| formula | space group | system | theory | remark | result | measured |
|---|---|---|---|---|---|---|
| ordered Al₁.₅Ga₀.₅Se₃ | Cm | +1.5% biaxial strain in the (001) plane | MGGAC | - | mean electron effective mass 0.47 m_e | - |
| NpTeO₅ | - | nanosheet | HISS | - | largest spin moment on one atom 0.799 μB | - |
| In2Au4SbBi | Cmme | - | r2SCAN | doubtful | density of states within about 0.4 eV of the Fermi level 0.400 states/eV per atom | - |
| Mo3WO12 | Cm | +2% biaxial strain in the (001) plane | HSE06 | - | calculated smallest direct gap 3.309 eV | - |
| VSi₂C₃ | Cm | - | PBEsol | - | volume 11 Å³/atom | - |
| HfBi₁₂O₂₀ | I23 | +2.4% biaxial strain in the (001) plane | r2SCAN | - | calculated smallest direct gap 3.127 eV | - |
| PtRu₇ | P6̄m2 | - | PBEsol | - | calculated band gap 0.0 eV | - |
| CrMo₂N | P6₃/mmc | - | mBEEF | - | calculated band gap 0.0 eV | - |
| AgRu₃Ti₈ | P4/mmm | - | HSE12s | - | calculated band gap 0.0 eV | - |
| wurtzite zinc selenide | - | - | GW (G0W0 from HSE06) | - | calculated smallest direct gap 2.884 eV | band gap = 2.8 eV (wurtzite, 0 K, direct) |
| NbBiBa₂O₆ | P1̄ | - | SevenNet-0 (machine-learned potential) | without LO-TO splitting | highest zone-center phonon frequency 721 cm-1 | - |
| PtGe3SSe3 | Cm | - | r2SCAN | doubtful: it relaxed to a cell whose proportions differ from the given one's by over 8% | hole mass (harmonic mean over directions) 0.683 m_e; shear modulus (Hill average) 8.72 GPa; Young's modulus (Hill average) 22.43 GPa; Poisson's ratio (Hill average) 0.286; longitudinal speed of sound in a polycrystal 2.259 km/s | - |
| Ca₄As₂ClI | R3̄m | R-3m order with 20% unlike pairs | PBEsol | - | energy relative to the R-3m order with 40% unlike pairs 168.4 meV/atom | - |
| Zn2Sc3AlO8 | R-3m | - | SevenNet-l3i5+D3(BJ) (machine-learned potential) | - | elastic constant C44 67.54 GPa; Poisson's ratio (Hill average) 0.302; longitudinal speed of sound in a polycrystal 7.610 km/s; transverse speed of sound in a polycrystal 4.055 km/s; elastic Debye temperature 600.2 K | - |
| BiCuCo | F4̄3m | - | PBEsol | doubtful: the cell is unstable against strain in DFT | elastic constant C11 74.54 GPa; elastic constant C12 97.30 GPa; elastic constant C44 1.21 GPa | - |
| Nb₂FeCa₃O₉ | P3̄m1 | - | AM05 | - | net magnetic moment 0.3 μB/atom | - |
| RbPbBr3 | R-3c | - | GW (G0W0 from PBE) | - | calculated band gap 3.4 eV | - |
| SnGeO4 | Cmmm | +1.2% biaxial strain in the (100) plane | sX-LDA | - | calculated smallest direct gap 2.604 eV | - |
| rhombohedral S | R-3 | - | HSE06+D3 | doubtful | hole mass (harmonic mean over directions) 2.575 m_e | - |
| strontium aluminum niobate | Fm3̄m | +0.75% biaxial strain in the (111) plane | HSE06 | - | calculated smallest direct gap 4.540 eV; energy relative to the unstrained cell 1.635 meV/atom; mean in-plane stress, positive in tension 2.946 GPa | - |
| indium trihydride | R3̄c | at 10 GPa | AM05 | - | density of states within about 0.2 eV of the Fermi level 0.053 states/eV per atom | - |
| C₁₆F₈I₂ | P2₁/c | - | r2SCAN+D3(BJ)-ATM | - | mean electron effective mass 2.58 m_e | - |
| IrCoV₂Si₂ | P4̄m2 | on the lattice of Nb2CoIrSi2 | PBEsol | doubtful: the gap is so narrow that the bands may be inverted | hole mass (harmonic mean over directions) 0.559 m_e | - |
| CuAgSb2O4 | Pmn21 | - | MACE-MPA-0 (machine-learned potential) | doubtful: it relaxed to a cell whose proportions differ from the given one's by over 8% | shear modulus (Hill average) 16.68 GPa; Young's modulus (Hill average) 45.07 GPa; Poisson's ratio (Hill average) 0.351; longitudinal speed of sound in a polycrystal 3.337 km/s; transverse speed of sound in a polycrystal 1.598 km/s; elastic Debye temperature 215.9 K | - |
| Pd5RhCo10 | C222 | - | PET-OMat-S (machine-learned potential) | without LO-TO splitting | highest zone-center phonon frequency 254 cm-1 | - |
| rhombohedral LaAlO3 | R-3c | +2.4% shear strain between [1-100] and [11-20] | r2SCAN0 | - | calculated band gap 6.3 eV | unstrained LaAlO3 (R-3c): band gap = 5.6 eV (single crystal, optical measurement) |
| NaO₂Cl | Cmcm | - | r2SCAN | - | volume 15 Å³/atom | - |
| tetragonal strontium stannate | I4/mcm | - | HSE06 | - | lattice constant a 5.674 Å; lattice constant c 8.215 Å; density 6.387 g/cm³; mean distance to the nearest neighbour 2.159 Å; shortest distance from Sr to its first shell of neighbours 2.598 Å; longest distance from Sr to its first shell of neighbours 2.837 Å | SrSnO3 (orthorhombic, Pnma): density = 6.56 g/cm³ (powder, X-ray density) |
| Li₅PTe | P4/mmm | on the lattice of Li5PSe | OFR2 | - | hole mass (harmonic mean over directions) 0.466 m_e | - |
| Ga5B2N5P2 | R3m | - | rev-vdW-DF2 | - | volume 11 Å³/atom | - |
| Ni₃Pd₂Co₃ | P3m1 | - | MACE-MPA-0 (machine-learned potential) | - | elastic constant C44 69.72 GPa; Poisson's ratio (Hill average) 0.311; longitudinal speed of sound in a polycrystal 5.626 km/s; transverse speed of sound in a polycrystal 2.946 km/s; elastic Debye temperature 425.4 K | - |
| Al8P7As | Fmm2 | - | mBJ | - | mean electron effective mass 0.36 m_e | - |